Computed values

| Crystal | Space group | System | Method | V/N [Å³/atom] | measured |
|---|---|---|---|---|---|
| In2HfTaSi2 | P-3m1 | - | SevenNet-0 (machine-learned potential) | 19.0 | - |
| ordered Ge0.2Si0.8 | R-3m | - | GFN1-xTB (tight binding) | 22.3 | - |
| Ga3AlP4 | Cm | +3% biaxial strain in the (001) plane | GFN1-xTB (tight binding) | 23.0 | - |
| inverse spinel cadmium indate | Imma | +1.5% biaxial strain in the (001) plane | MACE-MPA-0 (machine-learned potential) | 14.5 | unstrained CdIn2O4 (Fd-3m): volume = 13.75 Å³/atom (diffraction) |
| YAl2Si2 | P-3m1 | at 8 GPa | GGA-PBE | 18.5 | YAl2Si2 (P-3m1) at ambient pressure: volume = 20.06 Å³/atom (diffraction) |
| AsVO4 | Cmcm | - | CHGNet 0.3.0 (machine-learned potential) | 12.3 | - |
| ordered In0.75Ga0.25Sb0.25As0.75 | Pm | -2.25% biaxial strain in the (001) plane | GGA-PBE | 28.9 | - |
| ordered InAs0.625Sb0.375 | Pm | - | GGA-PBE | 32.2 | - |
| TaVO5 | P21/m | - | PET-OMat-S (machine-learned potential) | 13.3 | TaVO5 (Pnma): volume = 16.19 Å³/atom (diffraction) |
| ordered Sc0.25Ga0.5Al0.25N | P-42m | - | GGA-PBEsol | 11.8 | - |
| GaAl2P3 | P-3m1 | - | vdW-DF2 | 18.8 | - |
| Co3Ni3Cu2 | Pmm2 | -1% biaxial strain in the (100) plane | EAM (force field) | 11.1 | - |
| SrAlGe | P-6m2 | - | r²SCAN | 25.4 | - |
| ordered Sc0.5In0.5N | R-3m | +1.5% uniaxial strain along [1-100] | PET-MAD-S 1.6 (machine-learned potential) | 12.0 | - |
| NbSiAs | P4/nmm | - | PET-OMAD-S (machine-learned potential) | 15.9 | volume = 16.04 Å³/atom (diffraction) |
| MoCoNiSi6 | I4mm | -1.5% biaxial strain in the (001) plane | GGA-PBE | 13.8 | - |